crystal; symmetry; case; method; remark; heat of formation [eV/atom]; experiment
Sr2RuSnO6; I4/m; -; DFT (r2SCAN); doubtful: it includes the strain energy of another functional's geometry; -2.25; -
ZrTaSi2; Pmc21; -; DFT-PBEsol; -; -0.74; -
CdHgSe2; R3m; -; revPBE+D3; -; -0.40; -
LiAuSb; P4_222; -; PET-OMAD-S (machine-learned potential); -; -0.19; -
Co7Si4; P-6m2; ferromagnetic; WC; doubtful: it includes the strain energy of another functional's geometry; -0.38; -
MgTlH3; Pm-3m; -; DFT-PBE; -; 0.07; -
Na3AsS3 (sodium thioarsenite); R3c; -; DFT-PBE; doubtful: it includes the strain energy of another functional's geometry; -0.85; -
AuCu3-type YSn3; -; -; DFT (r2SCAN); -; -0.41; formation enthalpy -209.2 kJ/mol (calorimetry)
SnGe; P63mc; -; r2SCAN+D3(BJ); doubtful: it includes the strain energy of another functional's geometry; 0.04; -
MgSiO3 (magnesium metasilicate); Imm2; initially of Imm2 symmetry; MS2; -; -2.76; MgSiO3 (enstatite, Pbca): formation enthalpy -1545.6 kJ/mol (298 K, assessed for consistency with phase equilibria)
Ti4Si3Ge; P2/m; -; DFT-PBEsol; doubtful: it includes the strain energy of another functional's geometry; -0.58; -
Hg2SSe; R3m; -; PBE+D3(BJ); -; -0.22; -
YMg2; P6/mmm; -; revTPSS; doubtful: it includes the strain energy of another functional's geometry; -0.08; YMg2 (P63/mmc): formation enthalpy -0.1472 eV/atom (calorimetry)
NbReSe4; P-6m2; -; PBE+D3(BJ); -; -0.51; -
ZrCoAuIn; P4mm; -; DFT-PBE; -; -0.25; -
Ga3InSb4; P3m1; -; DFT (r2SCAN); doubtful: it includes the strain energy of another functional's geometry; -0.22; -
V2PtNiSi4; Pm; -; DFT-PBE; -; -0.40; -
CdHgS2; R3m; -; DFT-PBE; doubtful: it includes the strain energy of another functional's geometry; -0.46; -
ReMoO6; P21/m; -; DFT (r2SCAN); doubtful: it includes the strain energy of another functional's geometry; -1.87; -
Sc2AlN3; Immm; -; PET-OMat-S (machine-learned potential); -; -1.64; -
NiSi (nickel monosilicide); F-43m; -; DFT-PBEsol; -; 0.25; NiSi (Pnma): formation enthalpy -20.5 kcal/mol, or -0.444 eV/atom (298 K)
Zr4O7Se; Pmm2; -; MACE-MPA-0 (machine-learned potential); -; -3.11; -
Ga2NP; P-6m2; -; PBE+D3(BJ); -; 0.36; -
CuSe3; P4/mmm; -; DFT-PBE; -; 0.15; -